First-principles data

BiLuO4 in P2/c; HSE06; electron effective mass 0.34 electron masses
BiOS2Sc in Ima2; vdW-DF3-opt1; calculated band gap 1.00 eV
B1 SeZn; HSE06 (remark: without LO-TO splitting); highest zone-center phonon 34 cm⁻¹; vs lab value: SeZn (zinc blende, F-43m): highest zone-centre phonon = 205 cm⁻¹ (powder, 300 K, Raman scattering)
Sn2In2Te5 in P-3m1; r2SCAN+SOC; density of states within about 0.2 eV of the Fermi level 0.196 states/eV per atom
CMgN2 in Pnma; r2SCAN; energy relative to the P63/mmc structure 29.57 meV/atom
P3SbY4 in Cmmm, using the Y4As3Sb cell parameters; r2SCAN; lowest optical phonon at the zone centre (negative if imaginary) 85.90 cm⁻¹
BaCaGe6Ir2 in Amm2, at a pressure of 9 GPa; HSE06; calculated band gap 0.00 eV
Au2LiNaPb2Te4 in P2, -1% [100] uniaxial strain; HSE06 (remark: without LO-TO splitting); highest zone-center phonon 204 cm⁻¹
LuCoIrGe2 in I-4m2, +1.5% biaxial strain in the (001) plane, other dimensions held; PBEsol; lowest optical phonon at the zone centre (negative if imaginary) 84.44 cm⁻¹
MgO2 in Immm; HSE06; calculated band gap 3.97 eV; vs lab value: MgO2 (Pa-3): optical gap = 4.41 eV (nanostructure, UV-Vis absorption)
rhombohedral S2W, under +3.6% shear between [11-20] and [1-100]; rVV10; energy relative to the unstrained cell 6.505 meV/atom; shear stress 3.113 GPa
SiTa in Cmcm; optB88-vdW (remark: doubtful); mean Fermi velocity 5.409 10⁵ m/s
AlInN2 in P-4m2, uniaxial [100] strain of +3%, laterally clamped; SOGGA11 (remark: without LO-TO splitting); highest zone-center phonon 602 cm⁻¹
wolframite-type MgO4W in P2/c, under biaxial strain of +2% in the (001) plane; r2SCAN (remark: without LO-TO splitting); highest zone-center phonon 904 cm⁻¹; vs lab value: unstrained MgO4W (wolframite, P2/c): highest zone-centre phonon = 916.8 cm⁻¹ (298 K, highest Raman-active mode, Ag; infrared modes not listed, Raman spectroscopy)
CrB-type CoY in Cmcm; optB86b-vdW; density of states within about 0.4 eV of the Fermi level 0.740 states/eV per atom; spin polarisation near the Fermi level 4.40 %; largest spin moment on one atom 0.785 μB
NbWTiC3 in P3m1, on the lattice of NbWSiC3; PET-MAD-S 1.6 (machine-learned potential) (remark: without LO-TO splitting); highest zone-center phonon 763 cm⁻¹
Ge2MoSi2W in Amm2; OFR2; formation energy -0.17 eV per atom
CdMn2O6Ti in R3; PBEsol+U; largest spin moment on one atom 4.555 μB
InAl2P2Bi in Cm; r2SCAN; lowest optical phonon at the zone centre (negative if imaginary) 58.07 cm⁻¹; mean lattice thermal conductivity at 300 K 15.73 W/(m K); mean lattice thermal conductivity at 300 K with a single isotope of each element 15.75 W/(m K)
Co2MgSc3 in P4/mmm; optB88-vdW; magnetic moment 0.14 μB per atom
ClI5P3Rh3 in P31m; rVV10 (remark: doubtful: differences from other cells or methods may come from unequal k-meshes, smearings or other settings); highest zone-centre vibration of the computed cell 410.1 cm⁻¹
Cu2Pt in Cmcm; r2SCAN; electron-phonon coupling constant λ 0.105; electrons' mean free path at 300 K 35.89 nm
Bi2InTe2Se2Cl in Cm; PBEsol; volume 28.4 Å³ per atom
OsY3Zn2 in P4/mmm; r2SCAN; volume 21.7 Å³ per atom
Al3PtTa2 in P3m1; PBEsol; formation energy -0.24 eV per atom
Mg2S3SeZn2 in P3m1, uniaxial [11-20] strain of +2%, laterally clamped; r2SCAN; lowest optical phonon at the zone centre (negative if imaginary) 44.19 cm⁻¹; mean electronic relative permittivity 4.736; long-wavelength refractive index (mean over directions) 2.176
AlCo5Ta2 in C222, -1.2% [100] uniaxial strain; r2SCAN (remark: without LO-TO splitting); highest zone-center phonon 383 cm⁻¹
BaGe2LaSi2 in P-3m1, using the BaLaAl2Ge2 cell parameters; PBEsol; density of states within about 0.2 eV of the Fermi level 0.536 states/eV per atom; Drude plasma energy (mean over directions) 4.649 eV; Drude plasma energy (in the basal plane) 5.204 eV; Drude plasma energy (along c) 3.270 eV; resistivity times mean free path, ρλ (mean over directions) 14.44 10⁻¹⁶ Ω m²; resistivity times mean free path, ρλ (in the basal plane) 12.14 10⁻¹⁶ Ω m²
GeSiSn2 in C2; PBEsol; density of states within about 0.2 eV of the Fermi level 0.020 states/eV per atom
S2Se4Sn3 in P-3m1; optB88-vdW; calculated band gap 0.73 eV
AsAuCu2Te4 in I-42m, using the AgCu2AsTe4 cell parameters; PBEsol (remark: without LO-TO splitting); highest zone-center phonon 190 cm⁻¹
Rb2S2Te in Cmc2_1, +3% biaxial strain parallel to (001), zero out-of-plane strain; r2SCAN (remark: without LO-TO splitting); highest zone-center phonon 338 cm⁻¹